First-principles data

Within BEEF-vdW, V2TaSn (Cmcm) (-1.5% biaxial strain in the (001) plane) is found to have a theoretical band gap of 0.0 eV. LiAg3HfSe4 (P-43m) was studied in DFT-PBEsol, where its elastic constant C44 equals 11.21 GPa, its Poisson's ratio (Hill average) equals 0.320, its longitudinal speed of sound in a polycrystal equals 2.976 km/s, its transverse speed of sound in a polycrystal equals 1.531 km/s and its elastic Debye temperature equals 174.2 K. Within r2SCAN-L, the Nb-Cr-Cu compound Nb$_{2}$CrCu (Fm$\bar{3}$m) is found to have a theoretical band gap of 0.0 eV. Within GW (G0W0@HSE06), MgHg2Zn3S6 (P3m1) (at 1 GPa) is found to have a theoretical smallest direct gap of 2.197 eV. Within hybrid DFT (HSE06), Rb2NaHgF6 (Fm-3m) is found to have a formation energy of -2.1 eV per atom. Al$_{7}$NAs$_{6}$ (R3m) was studied in SOGGA (remark: doubtful: the gap is so narrow that the bands may be crossed or inverted), where its theoretical band gap equals 0.1 eV. Within MS-PBEl, BaSrSe2O8 (R-3) is found to have a hole mass (harmonic mean over directions) of 3.153 m_e. Within DFT-PBEsol, Sr2Mn2SnGe (Imma) (remark: not the ground state) is found to have a density of states within about 0.4 eV of the Fermi level of 0.838 states/eV per atom, a spin polarisation near the Fermi level of -18.63 %, a shear modulus (Hill average) of 23.67 GPa, a Young's modulus (Hill average) of 59.46 GPa, a highest zone-centre vibration of the computed cell of 219.1 cm⁻¹ and a largest spin moment on one atom of 3.390 μB. GaAlN2 (P4/nmm) was studied in SCAN, where its volume equals 9 Å³ per atom. Within DFT (LDA), Na2AlH5 (P4/mmm) is found to have a hole mass (harmonic mean over directions) of 0.802 m_e. MgIn$_{4}$As$_{4}$Se (R3m) was studied in evGW0@r2SCAN, where its theoretical band gap equals 0.6 eV. Within DFT-PBEsol, the barium molybdenum oxide BaMoO$_{4}$ (I4$_{1}$/amd) is found to have a bulk modulus of 57 GPa. Measurements on BaMoO4 (scheelite, I41/a) find a bulk modulus of 56 GPa (high-pressure synchrotron powder X-ray diffraction). Within hybrid DFT (HSE06), Mg3Zn2O5 (C2/m) (-0.75% biaxial strain in the (010) plane) is found to have a volume of 9 Å³ per atom. the rubidium gold iodide Rb$_{5}$AuI$_{4}$ (I4/mmm) (+1.5% biaxial strain in the (001) plane) was studied in DFT (r2SCAN), where its lowest optical phonon at the zone centre (negative if imaginary) equals 13.79 cm⁻¹, its mean electronic relative permittivity equals 2.752, its long-wavelength refractive index (mean over directions) equals 1.659 and its birefringence (extraordinary less ordinary index) equals 0.000. Na2Ga2OSe3 (C2) (+1% uniaxial strain along [010]) was studied in DFT-PBEsol, where its static dielectric constant equals 11. Within r2SCAN+rVV10, Ga$_{3}$AlPBiAs$_{2}$ (Pm) (remark: doubtful: it includes the strain energy of another functional's geometry) is found to have a formation energy of -0.3 eV per atom. Within DFT (r2SCAN), the strontium magnesium arsenide SrMg$_{2}$As$_{2}$ (I4/mmm) is found to have a formation energy of -1.0 eV per atom. Within r2SCANh, the indium gallium phosphide In$_{3}$Ga$_{2}$P$_{5}$ (I$\bar{4}$m2) is found to have a theoretical smallest direct gap of 1.761 eV. SnGe$_{6}$Si (P3m1) (at 1.5 GPa) was studied in DFT-PBEsol, where its lowest optical phonon at the zone centre (negative if imaginary) equals 39.68 cm⁻¹. Within r2SCAN+SOC, Zn$_{2}$Hg$_{4}$Se$_{5}$Te (P3m1) (+1% biaxial strain in the (10-10) plane) is found to have an energy relative to the unstrained cell of 1.345 meV/atom and a mean in-plane stress, positive in tension of 0.771 GPa. KRbCdSnCl$_{6}$ (R3) was studied in hybrid DFT (HSE06), where its highest zone-centre vibration of the computed cell equals 255.1 cm⁻¹. InGa$_{3}$P$_{2}$Sb$_{2}$ (P$\bar{4}$m2) was studied in PET-OMAD-S (machine-learned potential), where its elastic constant C44 equals 29.54 GPa, its Poisson's ratio (Hill average) equals 0.316, its Vickers hardness (empirical estimate) equals 3.769 GPa, its longitudinal speed of sound in a polycrystal equals 4.236 km/s, its transverse speed of sound in a polycrystal equals 2.198 km/s and its elastic Debye temperature equals 249.6 K. In$_{2}$GaP$_{2}$As (I$\bar{4}$m2) (+1.5% biaxial strain in the (001) plane) was studied in BEEF-vdW, where its volume equals 26 Å³ per atom. Within DFT-PBEsol, β-Ga$_{2}$O$_{3}$ (+1.5% biaxial strain in the (010) plane) is found to have a static dielectric constant of 12. Experiment gives unstrained Ga2O3 (β, monoclinic, C2/m) a static permittivity of 10.